* chalcopyrite silver gallium disulfide, on the r2SCAN+rVV10 structure: r2SCAN (remark: of the electrons alone, at long wavelengths) optical refractive index 2.50, birefringence Δn 0.0672 [expt.: refractive index 2.4 (chalcopyrite, mid-infrared), size of the birefringence 0.054 (at 10600 nm)]
* tetragonal dicobalt boride (Co2B) (I4/mcm, tetragonal): PBE+D3 mean atomic volume 8.4 Å³/atom [expt.: volume 8.85 Å³/atom (diffraction)]
* beryllonite (sodium beryllium phosphate) (P21/c, monoclinic): HSE06+D3 theoretical minimum direct band gap 7.87 eV
* K4Nb6O17 (Pna21), on the r2SCAN structure: HSE06 with spin-orbit coupling theoretical VBM–CBM gap 4.32 eV [expt.: band gap 3.3 eV]
* rock-salt EuTe (Fm-3m): r2SCAN+rVV10 bulk elastic modulus 38 GPa [expt.: bulk modulus 40 GPa]
* zinc-blende BeS (F-43m): r2SCAN+rVV10 enthalpy of formation -1.24 eV/atom [expt.: formation enthalpy -233 kJ/mol, or -1.21 eV/atom (298 K, thermochemical tables)]
* orthorhombic RbCuZrS3 (Cmcm, orthorhombic): revTPSS mean atomic volume 22.6 Å³/atom
* orthorhombic dysprosium sesquisulfide (Dy2S3) (Pnma, orthorhombic): HSE06+D3 enthalpy of formation -2.45 eV/atom
* tetragonal scheelite BiVO4 (I41/a), on the r2SCAN+rVV10 structure: r2SCAN (remark: of the electrons alone, at long wavelengths) optical refractive index 2.55, birefringence Δn 0.202 [expt.: BiVO4 (phase not stated): refractive index 2.45 (at 670 nm, mean index)]
* tetragonal Ba2TbNbO6 (I4/m, tetragonal): revPBE (remark: 4f levels left out) theoretical minimum direct band gap 3.10 eV
* indium mononitride (InN): BEEF-vdW bulk elastic modulus 115 GPa [expt.: bulk modulus 126 GPa (wurtzite)]
* orthorhombic CsDyCdSe3 (Cmcm, orthorhombic): LAK cell length a 4.332 Å, lattice parameter b 16.155 Å, lattice parameter c 11.302 Å [expt.: a = 4.242, b = 15.827, c = 11.083 Å (153 K, diffraction, on the paper's own axes)]
* trigonal CaZn2N2 (P-3m1, trigonal): HSE06+D3 mean atomic volume 11.8 Å³/atom
* hexagonal Mg3Cd (P63/mmc, hexagonal): B3LYP mean atomic volume 22.2 Å³/atom
* orthorhombic gadolinium scandium oxide (GdScO3) (Pnma, orthorhombic): LAK spin moment at the Gd site 6.91 μ_B
* monoclinic dipotassium disilicate (K2Si2O5) (Cc, monoclinic): PBE mean atomic volume 16.1 Å³/atom [expt.: volume 15.15 Å³/atom (150 K, diffraction)]
* ε-FeSi (P213): BEEF-vdW isotropic modulus of rigidity 145 GPa, polycrystalline Young's modulus E 356 GPa, Poisson coefficient ν in the isotropic approximation 0.228, C11 392 GPa, C12 132 GPa, C13 132 GPa [expt.: shear modulus 116.5 GPa (ultrasonic interferometry with synchrotron X-rays), Young's modulus 310 GPa, C11 316.7 GPa (single crystal, 300 K), C12 105.8 GPa (single crystal, 6.5 K, ultrasonic pulse-echo)]
* barite-type perchlorate of potash: r2SCAN total (electronic + ionic) dielectric constant 5.8 [expt.: static permittivity 5.9 (298 K, at 2 MHz)]
* LuFeO3 orthoferrite: HSE06+D3 theoretical VBM–CBM gap 3.69 eV [expt.: optical gap 2.06 eV (orthorhombic perovskite, powder, UV-visible absorbance)]
* AlB2-type chromium diboride: r2SCAN energy of cohesion 5.62 eV/atom
* orthorhombic CeNiC2 (Amm2, orthorhombic): r2SCAN+rVV10 C33 259 GPa, C44 120 GPa, C66 77.2 GPa
* SrCrO4 (P21/c), on the r2SCAN structure: LC-ωPBE theoretical VBM–CBM gap 9.81 eV [expt.: band gap 2.44 eV]
* cubic trieuropium tetrasulfide (Eu3S4) (I-43d, cubic): LDA enthalpy of formation -2.14 eV/atom
* monoclinic thallous telluride (Tl2Te) (C2/c, monoclinic): vdW-DF3-opt2 mean atomic volume 33.4 Å³/atom [expt.: volume 32.68 Å³/atom (293 K, diffraction)]
* Tl4CdI6 (P4/mnc): HSE06+D3 theoretical minimum direct band gap 2.52 eV [expt.: band gap 2.8 eV (direct)]
* monoclinic chromic chloride: rev-vdW-DF2 cell length a 5.967 Å, lattice parameter b 10.330 Å, lattice parameter c 6.083 Å, unit cell parameter beta 108.49 ° [expt.: a = 5.967, b = 10.332, c = 6.131 Å (single crystal, 293 K, single-crystal X-ray diffraction, on the paper's own axes)]
* K2NiF4-type SRO214: optB88-vdW (remark: in its own antiferromagnetic order) magnetic moment 0.00 μB per atom
* α-trizinc diphosphide: HSE06+D3 cell length a 7.966 Å, lattice parameter c 11.218 Å [expt.: a = 8.079, c = 11.397 Å (diffraction)]
* spinel cobalt(II) chromite (Fd-3m, cubic): BLYP optical permittivity ε_opt 10.7
* FeSi-type chromium monosilicide: MS2 cell length a 4.592 Å [expt.: a = 4.62 Å (B20 (FeSi type))]
* RbTbSe2 (R-3m), on the r2SCAN+rVV10 structure: DD-RSH-CAM (remark: 4f levels left out) theoretical VBM–CBM gap 3.27 eV
* monoclinic potassium chlorate(V): PBE+D3 theoretical minimum direct band gap 5.37 eV [expt.: band gap 8.0 eV (reflection and photoemission yield spectra)]